Calculated properties

When defect pyrochlore CsW₂O₆ is calculated with r²SCAN+DMFT at 600 K, the resistivity change with the assumed scattering rate scaled by 0.1 is 34 % and the electronic thermal conductivity κe in the paramagnetic state at 600 K from DMFT is 1.5 W/(m·K).

When antiperovskite Ce₃AlN (1 1 1) is calculated with DFT-r2SCAN, the surface energy per unit area is 1.17 J m⁻².

We ran r²SCAN+U on Cu₆Mn₉O₂₀ (C2/m) (remark: the magnetic order is undecided) and found that its maximum on-site magnetic moment is 3.47 μ_B, its saturation magnetic polarisation Js is 0.93 T and its ferromagnetic stabilization energy relative to the lowest competing magnetic order is -10 meV per magnetic atom.

We ran DFT-r2SCAN on Mg₄TeSe₂S (Pmn2₁) (temperature: 300) and found that its lattice contribution to the c-axis thermal conductivity at 300 K from Boltzmann transport theory at the r2SCAN level is 8.57 W/(m·K).

When Al₂SiO₅ (Pnnm) is calculated with r²SCAN+rVV10, the crystallographic density Dx is 3.17 g cm⁻³, the energy relative to the most stable decomposition products is 18 meV/atom and the E_coh is 6.57 eV per atom. In experiments on it, the density is 3.18 g/cm³ (andalusite, specific gravity of mineral).

We ran DFT-r2SCAN on Hf₄TiN₄ (I4/m) and found that its spin polarization of the current (negative for minority spin) is -12 %, its smallest principal value of the plasma frequency tensor is 2.80 eV, its largest principal value of the plasma frequency tensor is 3.97 eV, its electron mean free path–resistivity product λρ_0 is 16.6 10⁻¹⁶ Ω m², its resistivity × electron MFP, best axis is 14.4 10⁻¹⁶ Ω m² and its ρ0λ along the worst transport axis is 23.9 10⁻¹⁶ Ω m².

We ran r²SCAN+rVV10 on Bi₃Cu₂Sb₃O₁₄ (R3̄m) and found that its atomic volume is 12.6 A^3/atom.

We ran HSE06 (with r²SCAN's spin-orbit coupling added) on LiBiSiO4 (Pnma) (gap: HSE06, wavelength: 589, thickness: 500) and found that its calculated band-gap energy (incl. SOC) is 4.05 eV and its calculated band gap indirectness with SOC (E_dir − Eg) is 0.20 eV.

We ran DFT-r2SCAN on the (010) surface of V13Re2 (P-1) and found that its work function φ is 3.92 eV.

We ran strained cells' stresses (r²SCAN) on ordered Ga₀.₂Al₀.₈Sb (Imm2) and found that its longitudinal modulus used as AMSET input is 99 GPa.

When RbV3O8 (P21/m) is calculated with DFT-HSE06, the calculated minimum direct band gap is 3.61 eV.

We ran DFT-HSE06 on chalcopyrite AgAlSe2 (I-42d) and found that its HSE06 BTE lattice thermal conductivity κL in the best-conducting direction at 300 K is 1.23 W/(m·K).

We ran DFT-r2SCAN on α″-Fe₈N and found that its atomic volume is 11.2 A^3/atom.

When La₂PtO₄ (Cmce) (gap: HSE06, wavelength: 193, thickness: 500) is calculated with r²SCAN with independent particles and HSE06's gap, at long wavelengths, the index of refraction n(λ → ∞) at the independent-particle level is 2.40 and the independent-particle birefringence Δn in the long-wavelength limit is 0.373.

We ran Boltzmann equation in PET-MAD, on a structure that the potential relaxed and DFT didn't, with Mg's mass set to 112.4 on MgP₄ (magnesium tetraphosphide) (P2₁/c) (temperature: 300, mass of: Mg, mass: 112.4) and found that its κC/(κP + κC) at T = 300 K (MLIP-based phonon BTE, mass substitution on one element) is 1.95 %, its relative contribution of four-phonon processes to the scattering of heat-carrying modes at 300 K, from the Boltzmann transport equation with a machine-learned potential and one element's atomic mass modified is 8.8 %, its mean free path Λ50 at which the normalized cumulative κ_lat reaches 0.5 (BTE with an ML potential, one element's mass modified, T = 300 K) is 84.7 nm, its phonon BTE thermal conductivity in the a direction at 300 K from an ML potential with a modified mass for one atomic species is 4.42 W/(m·K), its lattice thermal conductivity along the b axis at 300 K from the Boltzmann transport equation using a machine-learning potential with the atomic mass of one element changed is 4.79 W/(m·K) and its c-axis lattice thermal conductivity κl at T = 300 K from Boltzmann transport with a machine-learning force field (MLFF) and a modified mass for one atomic species is 4.49 W/(m·K).

When Li2SrGeS4 (I-42m) is calculated with DFT-r2SCAN, the atomic volume is 21.0 A^3/atom. In experiments on Li2SrGeS4 (I-42m), the volume is 20.73 Å³/atom (293 K, diffraction).